DFT results

| crystal | space group | case | expt. | method | remark | volume [Å³ per atom] |
|---|---|---|---|---|---|---|
| Li2TaNbO6 | R3, #146 | ε_[11-20] = -0.8%, uniaxial | - | PET-MAD-S 1.6 (machine-learned potential) | - | 10.5 |
| H12CuSnN2O6 | P-1, #2 | -1.5% (100) biaxial strain | unstrained H12CuSnN2O6 (P-1): volume 7.88 Å³/atom (diffraction) | PET-OMat-S+D3(BJ) (machine-learned potential) | - | 7.5 |
| IrSi | P213, #198 | ε_[001] = +1%, uniaxial | unstrained IrSi (Pnma): volume 13.99 Å³/atom (diffraction) | DFT-PBEsol | - | 13.3 |
| BaSi2 | P6/mmm, #191 | - | volume 26.87 Å³/atom (diffraction) | PET-MAD-S 1.6 (machine-learned potential) | - | 25.0 |
| CoCu3Al3 | Imm2, #44 | +0.75% (100) biaxial strain | - | MACE-MPA-0 (machine-learned potential) | - | 12.9 |
| B1 LiF | - | -0.5% (001) biaxial strain | unstrained LiF (Fm-3m): volume 8.17 Å³/atom (diffraction) | RPBE+D3 | - | 8.4 |
| SnO2 | C2/c | - | SnO2 (P42/mnm): volume 11.92 Å³/atom (diffraction) | rigid-ion Morse (force field) | - | 16.8 |
| gamma-TiAl | P4/mmm, #123 | +1.2% (100) biaxial strain | - | DFT-PBE | - | 16.5 |
| AsAl3B2N6 | P3m1 | - | - | PET-MAD-S 1.6 (machine-learned potential) | - | 9.4 |
| CsGa7 | R-3m, #166 | ε_[0001] = +2%, uniaxial | unstrained CsGa7 (R-3m): volume 22.97 Å³/atom (diffraction) | DFT-PBEsol | - | 22.9 |
| MgLaScO4 | I4mm | - | - | SCAN | - | 12.2 |
| ordered Ta0.875Nb0.125C | C2/m, #12 | +2% (001) biaxial strain | - | DFT-PBE | - | 11.5 |
| infinite-layer CaCuO2 | - | -3% (100) biaxial strain | - | PET-MAD-S 1.6 (machine-learned potential) | - | 11.1 |
| Sn5C3Ge2 | R3m | at 2.5 GPa | - | RPBE | - | 21.1 |
| In2AlAs2Sb | Imm2, #44 | +2.4% (010) biaxial strain | - | DFT-PBEsol | - | 29.3 |
| HfZr2GeSe8 | Pmm2, #25 | - | - | DFT-PBE | - | 29.6 |
| LaLuAl2O6 | P4/mmm, #123 | - | - | MACE-MPA-0 (machine-learned potential) | - | 10.5 |
| Ge2ScGaSe5 | P3m1, #156 | - | - | rev-vdW-DF2 | - | 22.8 |
| NbSeTe | P-6m2, #187 | P-6m2-type order, 30% pairs of dissimilar atoms | - | PBE+D3(BJ) | - | 23.1 |
| MgZn2N2 | P-3m1, #164 | - | - | PET-OMAD-S (machine-learned potential) | - | 10.8 |
| TaCoW2 | F-43m, #216 | +3% (001) biaxial strain | - | SevenNet-0 (machine-learned potential) | not the ground state | 15.5 |
| ZnFe2Se4 | Fd-3m, #227 | - | - | DFT-PBE | not the ground state | 19.2 |
| LaSc2N3 | P-3m1, #164 | - | - | DFT-PBE | - | 13.7 |
| δ-WN | - | ε_[1-100] = -1%, uniaxial | unstrained WN (P-6m2): volume 10.23 Å³/atom (diffraction) | DFT-PBEsol | - | 10.1 |
| InGa5Se6 | Cm, #8 | - | - | PBE+D3(BJ) | - | 25.2 |
| ordered CdS0.75Se0.25 | R-3m, #166 | pressure: 1.5 GPa | - | DFT-PBE | - | 21.1 |
| Ge2SSe | Pmm2 | - | - | DFT-PBE | - | 22.3 |
| face-centered cubic Al | - | - | volume 16.60 Å³/atom (diffraction) | PET-OMAD-S (machine-learned potential) | - | 16.2 |
| cubic perovskite KZnF3 | Pm-3m, #221 | ε_[001] = -1.6%, uniaxial | unstrained KZnF3 (Pm-3m): volume 13.29 Å³/atom (diffraction) | MACE-MPA-0 (machine-learned potential) | - | 14.1 |
| ordered Sc0.5In0.5N | P4/mmm, #123 | - | - | DFT-PBE | - | 12.5 |
| Cs3YBr6 | Fm-3m, #225 | - | - | DFT-PBEsol | - | 44.9 |
| Rb2PdF6 | Fm-3m | -3% biaxial strain in the (001) plane | unstrained Rb2PdF6 (Fm-3m): volume 17.48 Å³/atom (diffraction) | rev-vdW-DF2 | - | 17.0 |